Simulation summary

ordered GaAs0.875Sb0.125 in #121 | DFT-HSE06 | theoretical Eg^dir: 1.151 eV
InPS2Se2 in #1 | TASK | theoretical Eg^dir: 2.943 eV
Hg2Zn3MgTe6 in #5 | DFT-r2SCAN | theoretical Eg^dir: 1.080 eV
cubic cesium silver bismuth bromide | HSE06@PBE | theoretical Eg^dir: 3.217 eV; vs observed: Cs2AgBiBr6 (Fm-3m): smallest direct gap 2.5 eV (film, optical absorption)
C2H5N7O4 in #14, external pressure of 1.5 GPa | rVV10 | theoretical Eg^dir: 2.113 eV
HgRbNO3Cl2 in #194 | DFT-HSE06 | theoretical Eg^dir: 5.040 eV
WIn6O12 in #148, +2.4% (10-10) biaxial strain, out-of-plane dimension fixed | DD-RSH-CAM | theoretical Eg^dir: 4.077 eV
RhAuRb2F6 in #225, in the Rb2AgRhF6 lattice | AM05 | theoretical Eg^dir: 0.382 eV
In5K7Sb4O16 in #3 | r2SCANh | theoretical Eg^dir: 1.213 eV
C12H12S4 in #14, external pressure of 8 GPa | r2SCAN+D3(BJ) | theoretical Eg^dir: 0.905 eV
Al15La3Si5O37 in #9 | HISS | theoretical Eg^dir: 7.209 eV
C10H8BrN3O2 in #11, +2% (001) biaxial strain, out-of-plane dimension fixed | vdW-DF-cx | theoretical Eg^dir: 2.451 eV
Hg2Cs2Se3 in #12 | B1WC | theoretical Eg^dir: 1.127 eV
Ag3LaSb2 in #164 | B3LYP (remark: doubtful) | theoretical Eg^dir: 1.125 eV
sulfur in #15, ε_biax = +1.5% in the (100) plane | DFT (LDA) | theoretical Eg^dir: 2.120 eV
Ba2OTe in P4/nmm, -3% biaxial strain in the (001) plane | rSCAN | theoretical Eg^dir: 2.111 eV; vs observed: unstrained Ba2OTe (P4/nmm): band gap 2.93 eV (single crystal, optical absorption edge)
tantalum pentoxide in #139 | r2SCAN0 | theoretical Eg^dir: 4.080 eV; vs observed: Ta2O5 (Amm2): band gap 4.0 eV (powder, diffuse reflectance)
Bi2Al3AgSe2 in #115, external pressure of 1 GPa | DFT-HSE06 | theoretical Eg^dir: 0.447 eV
C12H12F12 in P-1 | DFT-HSE06 | theoretical Eg^dir: 8.154 eV
NiAs-type MgTe in P63/mmc, +0.5% uniaxial strain along [1-100] | DFT-r2SCAN | theoretical Eg^dir: 2.676 eV; vs observed: unstrained MgTe (F-43m): band gap 3.67 eV (2 K)
AlIn4P2Sb3 in #5, [001], [010] shear strain component = +5.4% | DFT-HSE06 | theoretical Eg^dir: 0.860 eV | hole conductivity effective mass (directional harmonic mean): 0.160 m0
SnCdPb6Se8 in #10 | HSEsol | theoretical Eg^dir: 0.417 eV
LiCaP in #194 | DFT-PBEsol | theoretical Eg^dir: 1.424 eV
SnO2 in C2/m, on the lattice of PbO2 | DFT-HSE06 | theoretical Eg^dir: 1.879 eV; vs observed: unstrained SnO2 (rutile, P42/mnm): band gap 3.7 eV (0 K)